First-principles data

the zinc zirconium titanium nitride Zn$_8$ZrTi$_7$N$_{16}$ [No. 1] was studied in r2SCANh, where its theoretical E$_g$ equals 3.43 eV.
CsPt2Se3 [R-3m] was studied in hybrid DFT (HSE06), where its theoretical E$_g$ equals 1.76 eV.
Within hybrid DFT (HSE06), the barium niobium oxide Ba$_9$Nb$_{10}$O$_{30}$ [No. 2] is found to have a theoretical E$_g$ of 0.00 eV.
InGe$_2$SbTe$_5$ [No. 156] was studied in r2SCAN+rVV10, where its theoretical E$_g$ equals 0.22 eV.
cation-ordered wurtzite WZn$_3$N$_4$ was studied in hybrid DFT (HSE06), where its theoretical E$_g$ equals 3.88 eV. When WZn3N4 (Pmn21) is measured, the band gap is 4.0 eV (powder, diffuse reflectance).
the potassium cadmium telluride K$_6$CdTe$_4$ [No. 186] was studied in hybrid DFT (HSE06), where its theoretical E$_g$ equals 2.38 eV. In experiments on it, the band gap is 2.51 eV (powder, optical).
Within r2SCAN+rVV10, Li5GeAs3 [C2/c] is found to have a theoretical E$_g$ of 0.00 eV.
Within hybrid DFT (HSE06), GeSb2Se4 [R3m] is found to have a theoretical E$_g$ of 0.31 eV.
PtGeS [No. 29] was studied in DD-RSH-CAM with spin-orbit coupling, where its theoretical E$_g$ equals 1.22 eV.
Within DD-r2SCANH with spin-orbit coupling, Cd4ZnSe5 [I-4] is found to have a theoretical E$_g$ of 1.84 eV.
Within DFT (r2SCAN), the lanthanum manganese copper germanide La$_2$Mn$_3$CuGe$_4$ [No. 115] is found to have a theoretical E$_g$ of 0.00 eV.
Mg$_2$TeS [No. 122] was studied in HSEsol, where its theoretical E$_g$ equals 3.32 eV.